{"compound": "Ba3Zn2", "space_group": "P-3m1", "method": "r2SCAN", "phonon resistivity ρ_ph perpendicular to c at T = 300 K [μΩ cm]": 132.4, "phonon-limited resistivity along the c axis at 300 K [μΩ cm]": 140.8, "dimensionless electron–phonon coupling λ_el-ph": 1.051, "electronic mean free path ℓ at 300 K [nm]": 1.598}
{"compound": "SrAg2Al", "space_group": "R3m", "system": "on the lattice of SrAg2Zn", "method": "PBEsol", "phonon resistivity ρ_ph perpendicular to c at T = 300 K [μΩ cm]": 12.60, "phonon-limited resistivity along the c axis at 300 K [μΩ cm]": 63.48, "dimensionless electron–phonon coupling λ_el-ph": 0.465, "electronic mean free path ℓ at 300 K [nm]": 7.226}
{"compound": "CaScGa", "space_group": "No. 129", "method": "PBEsol", "remark": "doubtful", "phonon resistivity ρ_ph perpendicular to c at T = 300 K [μΩ cm]": 69.54, "phonon-limited resistivity along the c axis at 300 K [μΩ cm]": 85.43, "dimensionless electron–phonon coupling λ_el-ph": 0.272, "electronic mean free path ℓ at 300 K [nm]": 6.306}
{"compound": "IrNiCu₄", "space_group": "No. 123", "method": "r2SCAN", "phonon resistivity ρ_ph perpendicular to c at T = 300 K [μΩ cm]": 7.918, "phonon-limited resistivity along the c axis at 300 K [μΩ cm]": 19.06, "electronic mean free path ℓ at 300 K [nm]": 9.612}
{"compound": "IrRu₃", "space_group": "No. 194", "method": "r2SCAN", "phonon resistivity ρ_ph perpendicular to c at T = 300 K [μΩ cm]": 8.073, "phonon-limited resistivity along the c axis at 300 K [μΩ cm]": 6.303, "dimensionless electron–phonon coupling λ_el-ph": 0.434, "electronic mean free path ℓ at 300 K [nm]": 7.838}
{"compound": "AlScZr₂", "space_group": "No. 99", "method": "r2SCAN", "phonon resistivity ρ_ph perpendicular to c at T = 300 K [μΩ cm]": 51.23, "phonon-limited resistivity along the c axis at 300 K [μΩ cm]": 119.8, "dimensionless electron–phonon coupling λ_el-ph": 0.729, "electronic mean free path ℓ at 300 K [nm]": 2.430}
{"compound": "Co₃PdSi₄", "space_group": "No. 146", "method": "r2SCAN", "phonon resistivity ρ_ph perpendicular to c at T = 300 K [μΩ cm]": 33.92, "phonon-limited resistivity along the c axis at 300 K [μΩ cm]": 46.46, "dimensionless electron–phonon coupling λ_el-ph": 0.355, "electronic mean free path ℓ at 300 K [nm]": 4.782}
{"compound": "Sc₃Ru₂Cu", "space_group": "No. 123", "system": "constrained to the Ti₃Ru₂Cu lattice", "method": "PBEsol", "phonon resistivity ρ_ph perpendicular to c at T = 300 K [μΩ cm]": 8.218, "phonon-limited resistivity along the c axis at 300 K [μΩ cm]": 6.694, "dimensionless electron–phonon coupling λ_el-ph": 0.215, "electronic mean free path ℓ at 300 K [nm]": 14.50}
{"compound": "Ta₂TiMo₃", "space_group": "No. 123", "method": "r2SCAN", "phonon resistivity ρ_ph perpendicular to c at T = 300 K [μΩ cm]": 13.82, "phonon-limited resistivity along the c axis at 300 K [μΩ cm]": 16.05, "dimensionless electron–phonon coupling λ_el-ph": 0.763, "electronic mean free path ℓ at 300 K [nm]": 4.646}
{"compound": "TaMo₂", "space_group": "No. 129", "method": "PBEsol", "phonon resistivity ρ_ph perpendicular to c at T = 300 K [μΩ cm]": 4.376, "phonon-limited resistivity along the c axis at 300 K [μΩ cm]": 6.341, "dimensionless electron–phonon coupling λ_el-ph": 0.212, "electronic mean free path ℓ at 300 K [nm]": 21.14}
{"compound": "BaCaIrGa", "space_group": "R3m", "method": "r2SCAN", "phonon resistivity ρ_ph perpendicular to c at T = 300 K [μΩ cm]": 91.64, "phonon-limited resistivity along the c axis at 300 K [μΩ cm]": 96.74, "dimensionless electron–phonon coupling λ_el-ph": 0.438, "electronic mean free path ℓ at 300 K [nm]": 5.600}
{"compound": "La₂Rh₃Zn", "space_group": "No. 166", "method": "r2SCAN", "phonon resistivity ρ_ph perpendicular to c at T = 300 K [μΩ cm]": 37.76, "phonon-limited resistivity along the c axis at 300 K [μΩ cm]": 28.35, "dimensionless electron–phonon coupling λ_el-ph": 0.451, "electronic mean free path ℓ at 300 K [nm]": 5.227}
{"compound": "TaCu₂", "space_group": "No. 139", "method": "r2SCAN", "remark": "doubtful", "phonon resistivity ρ_ph perpendicular to c at T = 300 K [μΩ cm]": 17.42, "dimensionless electron–phonon coupling λ_el-ph": 0.915, "electronic mean free path ℓ at 300 K [nm]": 3.530}
{"compound": "CdSnTe₂", "space_group": "No. 166", "system": "constrained to the MgSnTe₂ lattice", "method": "PBEsol", "phonon resistivity ρ_ph perpendicular to c at T = 300 K [μΩ cm]": 66.56, "phonon-limited resistivity along the c axis at 300 K [μΩ cm]": 66.83, "dimensionless electron–phonon coupling λ_el-ph": 0.633, "electronic mean free path ℓ at 300 K [nm]": 4.585}
{"compound": "HfTiZnCu", "space_group": "No. 99", "method": "r2SCAN", "phonon resistivity ρ_ph perpendicular to c at T = 300 K [μΩ cm]": 18.22, "phonon-limited resistivity along the c axis at 300 K [μΩ cm]": 49.76, "dimensionless electron–phonon coupling λ_el-ph": 0.246, "electronic mean free path ℓ at 300 K [nm]": 8.345}
{"compound": "AlZr₃", "space_group": "No. 194", "observed": "AlZr3 (Pm-3m): resistivity 93 μΩ cm (293 K)", "method": "r2SCAN", "phonon resistivity ρ_ph perpendicular to c at T = 300 K [μΩ cm]": 82.54, "phonon-limited resistivity along the c axis at 300 K [μΩ cm]": 33.53, "dimensionless electron–phonon coupling λ_el-ph": 0.494, "electronic mean free path ℓ at 300 K [nm]": 7.214}
{"compound": "BaAl₂PtSi", "space_group": "No. 107", "method": "r2SCAN", "phonon resistivity ρ_ph perpendicular to c at T = 300 K [μΩ cm]": 18.82, "phonon-limited resistivity along the c axis at 300 K [μΩ cm]": 44.59, "dimensionless electron–phonon coupling λ_el-ph": 0.434, "electronic mean free path ℓ at 300 K [nm]": 7.269}
{"compound": "TaMoN", "space_group": "No. 129", "method": "r2SCAN", "phonon resistivity ρ_ph perpendicular to c at T = 300 K [μΩ cm]": 9.070, "phonon-limited resistivity along the c axis at 300 K [μΩ cm]": 67.51, "dimensionless electron–phonon coupling λ_el-ph": 0.424, "electronic mean free path ℓ at 300 K [nm]": 15.22}
{"compound": "Sc₃ZnAl₃Ge₂", "space_group": "No. 189", "method": "r2SCAN", "phonon resistivity ρ_ph perpendicular to c at T = 300 K [μΩ cm]": 39.60, "phonon-limited resistivity along the c axis at 300 K [μΩ cm]": 48.95, "dimensionless electron–phonon coupling λ_el-ph": 0.388, "electronic mean free path ℓ at 300 K [nm]": 5.008}
{"compound": "SrAgSi₃", "space_group": "No. 107", "system": "constrained to the SrAgGe₃ lattice", "method": "PBEsol", "phonon resistivity ρ_ph perpendicular to c at T = 300 K [μΩ cm]": 22.08, "phonon-limited resistivity along the c axis at 300 K [μΩ cm]": 110.4, "dimensionless electron–phonon coupling λ_el-ph": 0.644, "electronic mean free path ℓ at 300 K [nm]": 6.419}
{"compound": "Zr2CO", "space_group": "R3m", "system": "on the lattice of Ti2CO", "method": "PBEsol", "phonon resistivity ρ_ph perpendicular to c at T = 300 K [μΩ cm]": 8.971, "phonon-limited resistivity along the c axis at 300 K [μΩ cm]": 18.92, "dimensionless electron–phonon coupling λ_el-ph": 0.187, "electronic mean free path ℓ at 300 K [nm]": 21.80}
{"compound": "rutile ruthenia", "observed": "resistivity 50 μΩ cm, resistivity 36 μΩ cm (along c, 295 K, AC four-probe)", "method": "PBEsol", "phonon resistivity ρ_ph perpendicular to c at T = 300 K [μΩ cm]": 38.58, "phonon-limited resistivity along the c axis at 300 K [μΩ cm]": 40.32, "dimensionless electron–phonon coupling λ_el-ph": 0.900, "electronic mean free path ℓ at 300 K [nm]": 4.355}
{"compound": "TaZn3", "space_group": "P4/mmm", "method": "r2SCAN", "phonon resistivity ρ_ph perpendicular to c at T = 300 K [μΩ cm]": 8.410, "phonon-limited resistivity along the c axis at 300 K [μΩ cm]": 24.75, "dimensionless electron–phonon coupling λ_el-ph": 0.254, "electronic mean free path ℓ at 300 K [nm]": 16.35}
{"compound": "BaPdSi₃", "space_group": "No. 107", "method": "r2SCAN", "phonon resistivity ρ_ph perpendicular to c at T = 300 K [μΩ cm]": 21.34, "phonon-limited resistivity along the c axis at 300 K [μΩ cm]": 50.12, "dimensionless electron–phonon coupling λ_el-ph": 0.605, "electronic mean free path ℓ at 300 K [nm]": 6.244}
{"compound": "LiRh₆Si₄", "space_group": "No. 187", "method": "r2SCAN", "phonon resistivity ρ_ph perpendicular to c at T = 300 K [μΩ cm]": 36.99, "phonon-limited resistivity along the c axis at 300 K [μΩ cm]": 19.88, "dimensionless electron–phonon coupling λ_el-ph": 0.194, "electronic mean free path ℓ at 300 K [nm]": 10.28}
{"compound": "BaMgAu2Zn2", "space_group": "P-3m1", "system": "on the lattice of BaMgAu2Al2", "method": "PBEsol", "phonon resistivity ρ_ph perpendicular to c at T = 300 K [μΩ cm]": 14.88, "dimensionless electron–phonon coupling λ_el-ph": 0.523, "electronic mean free path ℓ at 300 K [nm]": 6.640}
{"compound": "CaRhP", "space_group": "No. 109", "method": "r2SCAN", "phonon resistivity ρ_ph perpendicular to c at T = 300 K [μΩ cm]": 63.02, "phonon-limited resistivity along the c axis at 300 K [μΩ cm]": 76.83, "dimensionless electron–phonon coupling λ_el-ph": 0.708, "electronic mean free path ℓ at 300 K [nm]": 4.068}
{"compound": "TaZn2", "space_group": "I4/mmm", "method": "r2SCAN", "phonon resistivity ρ_ph perpendicular to c at T = 300 K [μΩ cm]": 7.399, "phonon-limited resistivity along the c axis at 300 K [μΩ cm]": 26.33, "dimensionless electron–phonon coupling λ_el-ph": 0.269, "electronic mean free path ℓ at 300 K [nm]": 14.66}
{"compound": "Ti3Ir2Si3", "space_group": "P-62m", "system": "on the lattice of Ti3Ir2Ge3", "method": "PBEsol", "phonon resistivity ρ_ph perpendicular to c at T = 300 K [μΩ cm]": 49.15, "phonon-limited resistivity along the c axis at 300 K [μΩ cm]": 133.9, "dimensionless electron–phonon coupling λ_el-ph": 0.730, "electronic mean free path ℓ at 300 K [nm]": 2.873}
{"compound": "BaAuAlGe₂", "space_group": "No. 107", "method": "r2SCAN", "phonon resistivity ρ_ph perpendicular to c at T = 300 K [μΩ cm]": 12.75, "phonon-limited resistivity along the c axis at 300 K [μΩ cm]": 25.24, "dimensionless electron–phonon coupling λ_el-ph": 0.396, "electronic mean free path ℓ at 300 K [nm]": 10.61}
{"compound": "Ag₂In", "space_group": "No. 160", "method": "r2SCAN", "phonon resistivity ρ_ph perpendicular to c at T = 300 K [μΩ cm]": 7.696, "phonon-limited resistivity along the c axis at 300 K [μΩ cm]": 7.455, "dimensionless electron–phonon coupling λ_el-ph": 0.431, "electronic mean free path ℓ at 300 K [nm]": 13.48}
{"compound": "LaCoGa3", "space_group": "I4mm", "method": "r2SCAN", "phonon resistivity ρ_ph perpendicular to c at T = 300 K [μΩ cm]": 42.39, "phonon-limited resistivity along the c axis at 300 K [μΩ cm]": 67.79, "dimensionless electron–phonon coupling λ_el-ph": 0.762, "electronic mean free path ℓ at 300 K [nm]": 3.023}